DFT results

Task: estimate the r²SCAN result for tetragonal TiRh.
Answer: atomic volume 14.7 Å3/atom
Measurements on TiRh (P4/mmm) find a volume of 14.60 Å³/atom (diffraction).

Task: estimate the r²SCAN+rVV10 result for hexagonal N2 Nb1 Sc1 in P6_3/mmc, no. 194.
Answer: atomic volume 10.7 Å3/atom

Q: What does r²SCAN+rVV10 give for sulvanite Cu3VS4?
A: The atomic volume is 19.0 Å3/atom.
Measurements on it find a volume of 19.59 Å³/atom (diffraction).

Q: What does r²SCANh give for tetragonal Ba1 Cu2 O2 in I4_1/amd, no. 141?
A: The atomic volume is 16.4 Å3/atom.
Measurements on Ba1 Cu2 O2 (I41/amd) find a volume of 16.48 Å³/atom (diffraction).

Task: estimate the r²SCAN result for Li2MgSi in P-43m.
Answer: atomic volume 15.9 Å3/atom

Q: What does r²SCAN give for orthorhombic Ni1 Sb1 Sn1 in Pmn2_1, no. 31?
A: The atomic volume is 20.8 Å3/atom.

Task: estimate the r²SCAN result for orthorhombic Se4 Si1 Th5 in Immm, no. 71.
Answer: atomic volume 26.6 Å3/atom

Task: estimate the r²SCAN result for orthorhombic Al1 Fe1 Th1 in Imma, no. 74.
Answer: atomic volume 19.5 Å3/atom